{"compound": "Be15LiPd2", "space_group": "R-3m", "method": "phonons alone in r2SCAN, at 300 K", "electron λ_mfp (300 K, r2SCAN, any SOC correction applied) [nm]": 13.9, "phonon-limited electrical resistivity at 300 K [μΩ-cm]": 17.94}
{"compound": "B16Cs2F24N16Si3Sn5", "space_group": "P1", "method": "HSE06", "E_form [eV per atom]": -2.1}
{"compound": "B8CHgTi6", "space_group": "R3m", "method": "r2SCAN", "bulk resistivity at room temperature [μΩ-cm]": 12}
{"compound": "β-B2Mo", "space_group": "R-3m", "method": "r2SCAN, from the optical spectrum", "plasma frequency ωp of the free electrons [eV]": 6.28}
{"compound": "K2TiTeO6", "space_group": "Fm-3m", "system": "(311) surface", "method": "r2SCAN", "remark": "may be polar", "surface energy σ [J m⁻²]": 1.0}
{"compound": "Ga2OTi6", "space_group": "Fm-3m", "method": "r2SCAN", "net spin moment [Bohr magnetons per atom]": 0.0}
{"compound": "Bi13H4Ta3", "space_group": "Pmma", "method": "r2SCAN", "bulk modulus K [GPa]": 36}
{"compound": "HfO4Pt", "space_group": "Imma", "method": "HSE06", "computed direct gap Eg^dir [eV]": 2.95}
{"compound": "AlTb7", "space_group": "Fm-3m", "method": "r2SCAN", "V/N [A^3/atom]": 30}
{"compound": "B9C2N9", "space_group": "P1", "method": "HSE06", "computed direct gap Eg^dir [eV]": 3.52}
{"compound": "AsNbO5", "space_group": "P2_12_12_1", "method": "r2SCAN", "E_form [eV per atom]": -2.1}
{"compound": "O6Sc2W", "space_group": "P2_1/c", "method": "r2SCANh", "V/N [A^3/atom]": 11}
{"compound": "wolframite-type InO4V", "method": "HSE06", "V/N [A^3/atom]": 11, "observed": "InO4V (Cmcm): volume = 13.53 Å³/atom (diffraction)"}
{"compound": "AgSb3Se5", "space_group": "Pnma", "method": "a learned potential, harmonic, on a structure that the potential relaxed and DFT didn't", "frequency of the softest zone-centre optic mode with a machine-learning interatomic potential (negative when imaginary) [cm-1]": -28, "ω_max(Γ) (MLIP, no LO-TO splitting) [cm-1]": 231, "MLIP-predicted frequency of the softest cell-doubling mode (negative for an unstable mode) [cm-1]": -24, "most negative phonon frequency (MLIP, 0 if no imaginary modes) [cm-1]": -28, "highest phonon frequency from a machine-learned interatomic potential [cm-1]": 234}
{"compound": "Cs6Cu2SeSi2Te7", "space_group": "Pm", "method": "r2SCAN", "V/N [A^3/atom]": 42}
{"compound": "Ga2Te3", "space_group": "Imm2", "method": "an independent-particle absorption spectrum (r2SCAN+rVV10, shifted to HSE06's gap)", "computed absorption onset relative to the band gap [eV]": 0.34, "Δn(589 nm)": 0.576, "optical constant n at 589 nm": 3.53}
{"compound": "KP2S6Sb", "space_group": "P2_1", "system": "(20-1) surface", "method": "r2SCAN+rVV10", "surface energy σ [J m⁻²]": 0.3}
{"compound": "BaSr2PbTe4", "space_group": "Cmmm", "system": "temperature: 600, bands: hse06, doping: 21", "method": "Boltzmann transport with scattering in proportion to the density of states (r2SCAN's bands fitted to HSE06's, with spin-orbit coupling)", "thermoelectric power for 10²¹ electrons/cm³ at 600 K assuming a relaxation time inversely proportional to the density of states [uV/K]": -9, "Seebeck coefficient at 600 K and a hole concentration of 10²¹ cm⁻³ with a scattering rate proportional to the density of states [uV/K]": 76}
{"compound": "Er2O5V", "space_group": "Pnma", "method": "r2SCAN+U", "E_form [eV per atom]": -3.5}
{"compound": "K3Y2ScS6", "space_group": "C2/m", "system": "gap: HSE06, wavelength: 193, period: 100, width: 30, height: 150", "method": "an index that was given by hand", "remark": "with an index that was given by hand", "extinction ratio of the wire-grid polariser at a wavelength of 193 nm [dB]": 62.9, "WGP transmittance at 193 nm [%]": 28, "refractive index n of the film at 193 nm": 2.21, "extinction coefficient k of the film at 193 nm": 1.18}
{"compound": "O17SbTaZr6", "space_group": "Ima2", "system": "(811) surface", "method": "r2SCAN", "remark": "may be polar", "surface energy σ [J m⁻²]": 1.5}
{"compound": "Br4Cl2ErLi2Rb", "space_group": "C2", "method": "HSE06", "remark": "4f levels left out", "computed band gap [eV]": 6.0}
{"compound": "As4S3", "space_group": "R3m", "system": "temperature: 600, bands: hse06, doping: 21", "method": "Boltzmann transport at a constant relaxation time (r2SCAN's bands fitted to HSE06's, with spin-orbit coupling)", "CRTA Seebeck coefficient α at an n-type doping level of 10²¹ cm⁻³ and 600 K [uV/K]": -80, "conductivity effective mass m*c at 600 K for an electron concentration of 10²¹ cm⁻³ [mₑ]": 1.48, "n-type Fermi surface complexity factor Nv*K* (10²¹ cm⁻³, 600 K)": 0.9, "n-type PF_max (600 K, τ = 10 fs) [μW/(cm K²)]": 15.1, "doping-optimised n-type power factor along the most favourable axis at 600 K for a 10 fs scattering time [μW/(cm K²)]": 23.8, "best-to-worst-axis S²σ ratio at 600 K, at the electron concentration that maximises the best-axis S²σ": 3.2}
{"compound": "Ca2Sn", "space_group": "Pnma", "system": "temperature: 600, bands: hse06, carriers: electrons, doping: 19", "method": "phonons at Γ and the response to a field (r2SCAN)", "zero-frequency dielectric constant ε(0) given to AMSET": 24.3, "polar phonon effective energy ħω_eff [meV]": 20}